First-principles data

Calculations on Ag3SbO4 (P-43n) ([110] axis strained uniaxially by -1%) with DFT-r2SCAN yield a cell volume per atom of 15.4 Å³/atom.
With r²SCAN+SOC, we obtain for ScTiB4 (P6/mmm) a formation energy per atom of -1.02 eV per atom.
Calculations on Tl2HgSiSe4 (I-42m) with PET-OMat-S (machine-learned potential) (remark: without LO-TO splitting) yield a highest phonon wavenumber at q = 0 (without LO–TO splitting) of 381 1/cm.
Calculations on AgCuS (P63/mmc) with DFT (LDA) yield a cell volume per atom of 15.1 Å³/atom. Experiment gives AgCuS (Pmc21) a volume of 17.58 Å³/atom (13 K, diffraction).
Calculations on NaLiCdSnTe4 (I-4) with DFT-PBEsol yield a direction-averaged hole mass m_h (harmonic mean) of 0.397 m₀, a polycrystalline shear modulus in the Voigt-Reuss-Hill approximation of 6.41 GPa, a VRH Young's modulus of 17.63 GPa, an elastic stiffness constant C11 of 33.54 GPa, an elastic stiffness constant C12 of 20.88 GPa and an elastic stiffness constant C13 of 21.12 GPa.
Calculations on PtZn2 (P-3m1) with DFT-PBEsol (remark: without LO-TO splitting) yield a highest phonon wavenumber at q = 0 (without LO–TO splitting) of 207 1/cm.
With DFT-PBEsol, we obtain for Si (Ia-3) (-2.4% biaxial strain parallel to (001)) a strain energy E_s of 12.71 meV per atom and an average in-plane stress (σ_xx + σ_yy)/2 (tensile > 0) of -4.995 GPa.
With DFT-PBEsol, we obtain for Zn7S5Te2 (R3m) a polycrystalline shear modulus in the Voigt-Reuss-Hill approximation of 30.37 GPa, a VRH Young's modulus of 79.13 GPa, an elastic stiffness constant C11 of 114.4 GPa, an elastic stiffness constant C12 of 44.39 GPa and an elastic stiffness constant C13 of 39.21 GPa.
Calculations on D019 MoIr3 (+1.2% biaxial strain parallel to (11-20)) with PET-MAD-S 1.6 (machine-learned potential) (remark: without LO-TO splitting) yield a highest phonon wavenumber at q = 0 (without LO–TO splitting) of 190 1/cm.
Calculations on Ta4AlW5 (P4/mmm) with SevenNet-0 (machine-learned potential) yield a lowest zone-center optical phonon frequency (negative if imaginary) of 40.84 1/cm.
Calculations on Nb5Mn (P4/mmm) with DFT-r2SCAN yield a DOS within ~0.4 eV of E_F of 0.947 states/eV per atom.
With PBEsol+DMFT, we obtain for InMnGaF6 (P312) a largest lasting magnetic moment of any d shell in the paramagnetic regime of 4.921 μB and an instantaneous d-shell moment (maximum over sites) of 4.929 μB.
With r²SCAN+SOC, we obtain for YNbS4 (P2/c) a cell volume per atom of 21.8 Å³/atom.
Calculations on Ag2CdGeSe2Te2 (Fmm2) with DFT-r2SCAN (remark: without LO-TO splitting) yield a highest phonon wavenumber at q = 0 (without LO–TO splitting) of 242 1/cm.
With PET-OMAD-S (machine-learned potential), we obtain for PbGeO4 (P-421m) a bulk modulus B of 163 GPa.
With DFT-r2SCAN, we obtain for Mo2Si (I4/mmm) a DOS within ~0.2 eV of E_F of 0.599 states/eV per atom, a ⟨v_F⟩ of 4.454 10⁵ m/s, a polarization-averaged intraband plasma energy of 5.207 eV, a free-carrier plasma energy in the ab plane of 5.141 eV, an intraband plasma frequency ω_p (E ∥ c) of 5.337 eV and a ⟨ρλ⟩ (orientational average) of 9.769 10⁻¹⁶ Ω m².